{"formula": "hexagonal MoWTe4", "sg": "P-6m2, no. 187", "xc": "r2SCAN", "remark": "doubtful: it includes the strain energy of another functional's geometry", "ΔHf [eV per atom]": -0.21}
{"formula": "tetragonal PbHfBa2O6", "sg": "P4/mmm, no. 123", "xc": "LDA", "min. optical phonon freq. at Γ (imag. as negative) [cm^-1]": 77.01}
{"formula": "HgZrTa2O8", "sg": "Cm", "xc": "TPSS", "remark": "doubtful: it includes the strain energy of another functional's geometry", "ΔHf [eV per atom]": -2.48}
{"formula": "cubic Ir4ScY", "sg": "F-43m, no. 216", "xc": "PBE", "density of electronic states g(E) within roughly 0.2 eV on either side of the Fermi level [states/eV per atom]": 0.620}
{"formula": "trigonal GaInP2", "sg": "P3m1, no. 156", "experimental value": "Ga0.5In0.5P (alloy, F-43m): band gap 1.9 eV (298 K, direct, random alloy (disordered Ga/In))", "xc": "PBEsol", "computed direct band gap [eV]": 0.605}
{"formula": "anatase (TiO2)", "case": "on the lattice of NbO2", "experimental value": "unstrained TiO2 (anatase, I41/amd): band gap 3.2 eV (bulk)", "xc": "PBE", "computed VBM–CBM gap [eV]": 1.67}
{"formula": "B2 CoAl", "sg": "Pm-3m", "xc": "PBEsol", "volume [Å³ per atom]": 11.3}
{"formula": "tetragonal ZrHfO4", "sg": "P-4m2, no. 115", "case": "+1.12% shear strain between [110] and [001]", "xc": "AM05", "computed direct band gap [eV]": 4.252}
{"formula": "trigonal GaInSc2O6", "sg": "P-3m1, no. 164", "xc": "PW91", "hole effective mass (harmonic mean over directions) [m_0]": 0.697}
{"formula": "tetragonal NbHfPb2O6", "sg": "I4/m, no. 87", "xc": "SevenNet-l3i5 (machine-learned potential)", "Voigt–Reuss–Hill shear modulus [GPa]": 49.02, "E_Hill [GPa]": 133.1, "C11 [GPa]": 211.0, "C12 [GPa]": 122.8, "C13 [GPa]": 110.8, "C33 [GPa]": 299.1}
{"formula": "orthorhombic PtSi", "sg": "Pnma, no. 62", "case": "-1.2% biaxial strain in the (001) plane", "experimental value": "unstrained PtSi (Pnma): volume 14.95 Å³/atom (diffraction)", "xc": "PBE", "volume [Å³ per atom]": 15.2}
{"formula": "orthorhombic Al3YLa2O9", "sg": "Cmmm, no. 65", "case": "+1.6% biaxial strain in the (001) plane", "xc": "PBEsol", "electron band mass [m_0]": 0.50}
{"formula": "trigonal ZnMgO2", "sg": "P3m1, no. 156", "case": "+0.8% uniaxial strain along [0001]", "experimental value": "ZnMgO2 (alloy, P63mc): band gap 4.5 eV (film)", "xc": "GW (G0W0 from PBE)", "computed direct band gap [eV]": 3.388}
{"formula": "rhombohedral LuYO3", "sg": "R3c, no. 161", "case": "+0.75% uniaxial strain along [11-20]", "xc": "PBE0", "computed direct band gap [eV]": 6.742}
{"formula": "trigonal Bi2Mg2Yb", "sg": "P-3m1, no. 164", "case": "+2.4% biaxial strain in the (0001) plane, other dimensions held", "xc": "PBE", "average nearest-neighbor distance ⟨dNN⟩ [Å]": 3.068, "shortest Bi–X distance (X in the first shell) [Å]": 2.998, "maximum first-shell bond length around bismuth [Å]": 3.349}
{"formula": "cubic ZrRb4Se4", "sg": "P-43m, no. 215", "xc": "PBE", "computed direct band gap [eV]": 2.762}
{"formula": "monoclinic ZrO2", "experimental value": "smallest direct gap 5.3 eV (monoclinic, electron energy loss spectroscopy)", "xc": "HSE06", "computed direct band gap [eV]": 5.299}
{"formula": "Lu2ScIn9", "sg": "P-3m1", "case": "-1.6% biaxial strain in the (11-20) plane", "xc": "PBE", "volume [Å³ per atom]": 23.8}
{"formula": "trigonal Ca2BaS3", "sg": "P-3m1, no. 164", "case": "on the lattice of BaSr2S3", "xc": "AM05", "computed VBM–CBM gap [eV]": 2.15}
{"formula": "orthorhombic HfP2S6", "sg": "Fdd2, no. 43", "case": "-1% biaxial strain in the (001) plane", "xc": "PBEsol", "volume [Å³ per atom]": 26.6}
{"formula": "tetragonal Mn2YBaO5", "sg": "P4/mmm, no. 123", "case": "+2.4% uniaxial strain along [001]", "experimental value": "unstrained Mn2YBaO5 (P4/nmm): ordered moment 3.91 μB (for Mn, powder neutron diffraction)", "xc": "BLYP", "remark": "not the ground state", "density of electronic states g(E) within roughly 0.2 eV on either side of the Fermi level [states/eV per atom]": 0.265, "spin polarization ratio near the Fermi energy [%]": 20.70, "maximum spin magnetic moment on a single atom [Bohr magnetons]": 3.639}
{"formula": "orthorhombic SnTi2SrBa2O9", "sg": "Cmmm, no. 65", "xc": "PBE", "volume [Å³ per atom]": 13.3}
{"formula": "orthorhombic Sn4ZnMgO10", "sg": "Amm2, no. 38", "case": "+2% biaxial strain in the (001) plane", "xc": "PBEsol", "volume [Å³ per atom]": 13.5}
{"formula": "GaAlO3", "sg": "Cm", "xc": "PBEsol", "unit-cell edge length a [Å]": 12.07, "lattice parameter b [Å]": 2.983, "cell parameter along the c axis [Å]": 5.724, "crystal density [g/cc]": 4.801, "average nearest-neighbor distance ⟨dNN⟩ [Å]": 1.828, "β (conventional cell) [degrees]": 103.8}